First-principles data

## TiRhCoZn (F-43m, #216)
DFT (r2SCAN) results
C44: 110.4 GPa
polycrystalline Poisson's ratio ν (Hill average): 0.298
polycrystalline longitudinal sound velocity: 6.135 km/s
polycrystalline shear wave velocity: 3.292 km/s
ΘD (elastic): 466.6 K

## TaIrCuIn (F-43m, #216)
DFT (r2SCAN) results
C44: 95.12 GPa
polycrystalline Poisson's ratio ν (Hill average): 0.425

## ordered Cd₀.₅Hg₀.₅S (P4/mmm, #123)
MACE-MPA-0 (machine-learned potential) results
C44: 25.05 GPa
polycrystalline Poisson's ratio ν (Hill average): 0.340
polycrystalline longitudinal sound velocity: 3.720 km/s
polycrystalline shear wave velocity: 1.831 km/s
ΘD (elastic): 220.1 K

## barium zirconate (R-3, #148), on the lattice of SrZrO3
PET-OMat-S (machine-learned potential) results
C44: 37.31 GPa
polycrystalline Poisson's ratio ν (Hill average): 0.341
polycrystalline longitudinal sound velocity: 5.770 km/s
polycrystalline shear wave velocity: 2.837 km/s
ΘD (elastic): 382.0 K
experiment: unstrained BaZrO3 (Pm-3m): Poisson's ratio 0.237 (polycrystal, 96% dense, 298 K), Debye temperature 544 K (from elastic constants, ultrasonic pulse echo)

## ordered Cd₀.₆Zn₀.₄Se₀.₄Te₀.₆ (R3m, #160)
MACE-MPA-0+D3(BJ) (machine-learned potential) results
C44: 12.02 GPa
polycrystalline Poisson's ratio ν (Hill average): 0.357
polycrystalline longitudinal sound velocity: 3.426 km/s
polycrystalline shear wave velocity: 1.613 km/s
ΘD (elastic): 174.1 K

## La₂NiIn₄Ge₂ (I4/mmm, #139)
MACE-MPA-0 (machine-learned potential) results
C44: 26.34 GPa
polycrystalline Poisson's ratio ν (Hill average): 0.283
polycrystalline longitudinal sound velocity: 3.918 km/s
polycrystalline shear wave velocity: 2.155 km/s
ΘD (elastic): 246.3 K

## ordered Cd₀.₆₂₅Mg₀.₃₇₅Se₀.₇₅Te₀.₂₅ (R3m, #160)
PET-MAD-S 1.6 (machine-learned potential) results
C44: 14.59 GPa
polycrystalline Poisson's ratio ν (Hill average): 0.340
polycrystalline longitudinal sound velocity: 3.718 km/s
polycrystalline shear wave velocity: 1.830 km/s
ΘD (elastic): 198.1 K

## ordered In₀.₆Ga₀.₄Sb (I-4m2, #119)
SevenNet-l3i5 (machine-learned potential) results
C44: 16.78 GPa
polycrystalline Poisson's ratio ν (Hill average): 0.313
empirically estimated Vickers hardness: 2.155 GPa
polycrystalline longitudinal sound velocity: 3.129 km/s
polycrystalline shear wave velocity: 1.631 km/s
ΘD (elastic): 168.0 K

## Sr2PbTiO6 (P4mm)
MACE-MPA-0 (machine-learned potential) results
remark: doubtful: it relaxed to a cell whose proportions differ from the given one's by over 8%
C44: 26.53 GPa
polycrystalline Poisson's ratio ν (Hill average): 0.306
polycrystalline longitudinal sound velocity: 4.602 km/s
polycrystalline shear wave velocity: 2.433 km/s
ΘD (elastic): 326.1 K

## ordered Cd₀.₅Hg₀.₅S₀.₂₅Se₀.₇₅ (R3m, #160)
PET-MAD-S 1.6 (machine-learned potential) results
C44: 12.11 GPa
polycrystalline Poisson's ratio ν (Hill average): 0.374
polycrystalline longitudinal sound velocity: 3.231 km/s
polycrystalline shear wave velocity: 1.448 km/s
ΘD (elastic): 159.4 K

## Hf₂MnRh (P4/mmm, #123)
PET-OMat-S (machine-learned potential) results
C44: 63.99 GPa
polycrystalline Poisson's ratio ν (Hill average): 0.310
polycrystalline longitudinal sound velocity: 4.582 km/s
polycrystalline shear wave velocity: 2.406 km/s
ΘD (elastic): 314.9 K

## Mo₅Cr₃ (P4/mmm, #123)
PET-OMat-S (machine-learned potential) results
C44: 81.40 GPa
polycrystalline Poisson's ratio ν (Hill average): 0.315
polycrystalline longitudinal sound velocity: 6.298 km/s
polycrystalline shear wave velocity: 3.273 km/s
ΘD (elastic): 449.7 K

## Be₃HgZn₃Se₇ (R3m, #160)
SevenNet-0 (machine-learned potential) results
C44: 23.45 GPa
polycrystalline Poisson's ratio ν (Hill average): 0.322
polycrystalline longitudinal sound velocity: 4.349 km/s
polycrystalline shear wave velocity: 2.231 km/s
ΘD (elastic): 266.2 K

## chalcopyrite BeCN₂
MACE-MPA-0 (machine-learned potential) results
C44: 316.4 GPa
polycrystalline Poisson's ratio ν (Hill average): 0.186
polycrystalline longitudinal sound velocity: 13.32 km/s
polycrystalline shear wave velocity: 8.273 km/s
ΘD (elastic): 1483 K

## YNi₂TaO₆ (R3, #146), on the lattice of ScNi2TaO6
CHGNet 0.3.0 (machine-learned potential) results
C44: 56.80 GPa
polycrystalline Poisson's ratio ν (Hill average): 0.392
polycrystalline longitudinal sound velocity: 5.817 km/s
polycrystalline shear wave velocity: 2.453 km/s
ΘD (elastic): 369.6 K

## HfZr2Cu (P4/mmm)
PET-OMat-S (machine-learned potential) results
C44: 67.37 GPa
polycrystalline Poisson's ratio ν (Hill average): 0.294
polycrystalline longitudinal sound velocity: 4.410 km/s
polycrystalline shear wave velocity: 2.382 km/s
ΘD (elastic): 291.5 K

## AgCu₃Au₃ (I4mm, #107)
MACE-MPA-0 (machine-learned potential) results
C44: 51.03 GPa
polycrystalline Poisson's ratio ν (Hill average): 0.404
polycrystalline longitudinal sound velocity: 3.356 km/s
polycrystalline shear wave velocity: 1.349 km/s
ΘD (elastic): 182.4 K

## RbLiHgSe₂ (I-4m2, #119)
SevenNet-0 (machine-learned potential) results
C44: 5.01 GPa
polycrystalline Poisson's ratio ν (Hill average): 0.307
polycrystalline longitudinal sound velocity: 2.346 km/s
polycrystalline shear wave velocity: 1.237 km/s
ΘD (elastic): 135.4 K

## ordered SnS₀.₂Se₀.₈ (I4/m, #87)
PET-OMat-S (machine-learned potential) results
C44: 11.49 GPa
polycrystalline Poisson's ratio ν (Hill average): 0.300
polycrystalline longitudinal sound velocity: 3.701 km/s
polycrystalline shear wave velocity: 1.977 km/s
ΘD (elastic): 218.6 K

## Mg₃Cd₃S₄Se₂ (P3m1, #156)
PET-OMAD-S (machine-learned potential) results
C44: 13.20 GPa
polycrystalline Poisson's ratio ν (Hill average): 0.372
polycrystalline longitudinal sound velocity: 4.361 km/s
polycrystalline shear wave velocity: 1.968 km/s
ΘD (elastic): 226.6 K

## ZrCo₂Zn (Fm-3m, #225)
DFT-PBEsol results
C44: 97.65 GPa
polycrystalline Poisson's ratio ν (Hill average): 0.314
polycrystalline longitudinal sound velocity: 5.706 km/s
polycrystalline shear wave velocity: 2.971 km/s
ΘD (elastic): 419.5 K

## ordered In₀.₂₅Ga₀.₇₅As₀.₇₅Sb₀.₂₅ (P3m1, #156)
DFT-PBEsol results
C44: 26.61 GPa
polycrystalline Poisson's ratio ν (Hill average): 0.274
empirically estimated Vickers hardness: 4.743 GPa
polycrystalline longitudinal sound velocity: 4.307 km/s
polycrystalline shear wave velocity: 2.402 km/s
ΘD (elastic): 270.3 K

## SrPbO₂ (P-3m1, #164)
MACE-MPA-0 (machine-learned potential) results
C44: 20.62 GPa
polycrystalline Poisson's ratio ν (Hill average): 0.353
polycrystalline longitudinal sound velocity: 3.805 km/s
polycrystalline shear wave velocity: 1.811 km/s
ΘD (elastic): 232.0 K

## RbKNaAs (P6₃mc, #186), on the lattice of RbKNaSb
DFT-PBEsol results
C44: 6.94 GPa
polycrystalline Poisson's ratio ν (Hill average): 0.239
polycrystalline longitudinal sound velocity: 2.459 km/s
polycrystalline shear wave velocity: 1.440 km/s
ΘD (elastic): 140.7 K

## manganese monosilicide (Pm-3m, #221)
DFT-PBEsol results
C44: 135.3 GPa
polycrystalline Poisson's ratio ν (Hill average): 0.298
polycrystalline longitudinal sound velocity: 7.894 km/s
polycrystalline shear wave velocity: 4.234 km/s
ΘD (elastic): 640.8 K
experiment: MnSi (B20, P213): Debye temperature 660 K (from elastic constants)

## CaTiH₄ (R-3m, #166)
MACE-MPA-0 (machine-learned potential) results
C44: 47.72 GPa
polycrystalline Poisson's ratio ν (Hill average): 0.228
polycrystalline longitudinal sound velocity: 6.821 km/s
polycrystalline shear wave velocity: 4.049 km/s
ΘD (elastic): 635.1 K

## MoNi₈ (I4/mmm, #139)
EAM (force field) results
C44: 126.2 GPa
polycrystalline Poisson's ratio ν (Hill average): 0.321
polycrystalline longitudinal sound velocity: 5.326 km/s
polycrystalline shear wave velocity: 2.736 km/s
ΘD (elastic): 406.9 K

## Co₂PtNi₃ (P3m1, #156)
EAM (force field) results
C44: 58.75 GPa
polycrystalline Poisson's ratio ν (Hill average): 0.340
polycrystalline longitudinal sound velocity: 4.757 km/s
polycrystalline shear wave velocity: 2.342 km/s
ΘD (elastic): 345.6 K

## La₂ZrN₂Se₂ (I4/mmm, #139)
PET-OMat-S+D3(BJ) (machine-learned potential) results
C44: 38.17 GPa
polycrystalline Poisson's ratio ν (Hill average): 0.258
polycrystalline longitudinal sound velocity: 5.292 km/s
polycrystalline shear wave velocity: 3.021 km/s
ΘD (elastic): 369.5 K

## Ba2BiI (R-3m)
PET-OMAD-S (machine-learned potential) results
C44: 13.74 GPa
polycrystalline Poisson's ratio ν (Hill average): 0.261
polycrystalline longitudinal sound velocity: 2.450 km/s
polycrystalline shear wave velocity: 1.395 km/s
ΘD (elastic): 129.7 K

## Fe₄Pd₃ (I4/mmm, #139)
MACE-MPA-0 (machine-learned potential) results
C44: 89.57 GPa
polycrystalline Poisson's ratio ν (Hill average): 0.327
polycrystalline longitudinal sound velocity: 5.068 km/s
polycrystalline shear wave velocity: 2.571 km/s
ΘD (elastic): 358.0 K

## Ti₃WAl₂ (P4/mmm, #123)
PET-OMat-S (machine-learned potential) results
C44: 86.44 GPa
polycrystalline Poisson's ratio ν (Hill average): 0.297
polycrystalline longitudinal sound velocity: 5.636 km/s
polycrystalline shear wave velocity: 3.028 km/s
ΘD (elastic): 397.2 K